DFT results

Within DSH, scheelite-type zirconium orthogermanate (+0.75% biaxial strain parallel to (001)) is found to have a computed band gap of 6.94 eV.
the thallium cadmium lead bromide Tl₂CdPbBr₆ (R3) was studied in HSE, where its computed band gap equals 3.18 eV.
TlAsF₆ (thallium(I) hexafluoroarsenate) (R3̄) (+1.5% biaxial strain parallel to (112̄0)) was studied in r²SCANh, where its computed band gap equals 6.27 eV.
Within HSE, intermetallic Hf₃Ir₆Zn₂Ga (Immm) is found to have a computed band gap of 0.00 eV.
Within MS2, Hf₂Pt₂Se₇Te (P3m1) (P = 4 GPa) is found to have a computed band gap of 0.00 eV.
Experiment gives CuGaO2 (R-3m) a band gap of 2.55 eV (powder, optical absorption). 3R-copper(I) gallium oxide was studied in r²SCAN, where its computed band gap equals 1.30 eV.
intermetallic ZnTiIrGa (F4̄3m) (at the lattice parameters of MgTiIrGa) was studied in LDA, where its computed band gap equals 0.30 eV.
Within HSE, Cd₄S₃Te (Cm) (uniaxially strained by -1% along [100]) is found to have a computed band gap of 1.33 eV.
the cesium tin fluoride CsSn₂F₅ (I4/mmm) (at the lattice parameters of CsPb₂F₅) was studied in HSE, where its computed band gap equals 3.94 eV.
Within HSE, the tungsten molybdenum nitride WMoN (C2/m) is found to have a computed band gap of 0.00 eV.
the strontium lutetium sulfide SrLu₂S₄ (Fd3̄m) was studied in HSEsol, where its computed band gap equals 3.54 eV.
Within HSE, GeTaSi2C3Sn (Cm) is found to have a computed band gap of 0.00 eV.
Within HSE, MgZn₃Se₃Te (Amm2) (+1.5% biaxial strain parallel to (001)) is found to have a computed band gap of 2.18 eV.
Within HISS, CdPb₃Se₃Te (R3m) is found to have a computed band gap of 1.76 eV.
Within r²SCAN, ZnMgPtSb (F-43m) (on the lattice of LiMgPtSb) is found to have a computed band gap of 0.00 eV.
Hf₂N₂S (Immm) was studied in r²SCAN, where its computed band gap equals 2.51 eV.
ZrIrCoAl (F-43m) (-1.2% biaxial strain in the (001) plane) was studied in GGA-PBEsol, where its computed band gap equals 0.00 eV.
Within HSE03, Zr4GeC2As (P-6m2) is found to have a computed band gap of 0.00 eV.
CuSiTe3 (R-3) was studied in HSE06+D3(BJ), where its computed band gap equals 0.00 eV.
Within LDA, the tin lead arsenide Sn₅PbAs₆ (Cm) (at the lattice parameters of Sn₅GeAs₆) is found to have a computed band gap of 0.00 eV.
Within B1WC, CsRbOsO₂F₄ (Cm) (-3% biaxial strain parallel to (001)) is found to have a computed band gap of 2.89 eV.
As measured, PtS (P42/mmc) has an optical gap of 1.4 eV (at an unstated temperature, by diffuse reflectance). Within M11, PtS (P42/mmc) is found to have a computed band gap of 6.17 eV.
Within HISS, intermetallic ScHf₂Cu₃ (P4/mmm) (at the lattice parameters of ScHf₂Rh₃) is found to have a computed band gap of 0.00 eV.
Pb3SrTa2O9 (P63/m) was studied in r²SCAN, where its computed band gap equals 3.01 eV.
LuNi2Si2 (I4/mmm) (-2% uniaxial strain along [100]) was studied in HSE03+SOC, where its computed band gap equals 0.00 eV.
Ga₃PAs₂ (I4̄m2) (+2.4% biaxial strain parallel to (001)) was studied in WC, where its computed band gap equals 0.38 eV.
In experiments on unstrained Ca2V2O7 (P-1), the band gap is 2.67 eV (powder, UV-visible absorption edge). Within HSE, Ca₂V₂O₇ (calcium pyrovanadate) (P1̄) (+1% biaxial strain parallel to (001)) is found to have a computed band gap of 4.51 eV.
Within B1WC, Cd₄STe₃ (R3m) is found to have a computed band gap of 1.01 eV.
Within revPBE0, the potassium lithium oxide KLiO (P4/nmm) is found to have a computed band gap of 5.41 eV.
Within HISS, Co2AlSi (Fm-3m) (-0.8% biaxial strain in the (110) plane) is found to have a computed band gap of 0.00 eV.
PtIn2 (Fm-3m) (-1.2% biaxial strain in the (111) plane) was studied in BLYP, where its computed band gap equals 0.00 eV.
the cesium gold sulfide CsAuS (Cmcm) was studied in GGA-PBEsol, where its computed band gap equals 1.68 eV.